With revPBE+D3, we obtain for orthorhombic calcium copper oxide (Ca2CuO3) [Immm] a spin moment of Cu of 0.26 μB. When Ca2CuO3 (Immm) is measured, the ordered moment is 0.1 μB (for Cu, approximate value). With HSE06+D3, we obtain for thiospinel CuV2S4 a spin moment of Cu of 0.09 μB and a spin moment of V of 1.64 μB. With vdW-DF2, we obtain for monoclinic Ba2CuTeO6 [C2/m] (remark: it relaxed far from the starting structure) a spin moment of Cu of 0.52 μB. Calculations on T′-phase Nd2CuO4 with B3LYP (remark: 4f moments left out) yield a spin moment of Cu of 0.61 μB. As measured, it has an ordered moment of 0.46 μB (for Cu, 80 K, neutron powder diffraction). Calculations on rhombohedral CuSiO3·H2O [R-3] with revPBE+D3 yield a spin moment of Cu of 0.60 μB. With optB88-vdW, we obtain for monoclinic CuF2 [P2_1/c] a spin moment of Cu of 0.62 μB. Experiment gives CuF2 (P21/c) an ordered moment of 0.75 μB (monoclinic distorted rutile, for Cu, neutron powder diffraction).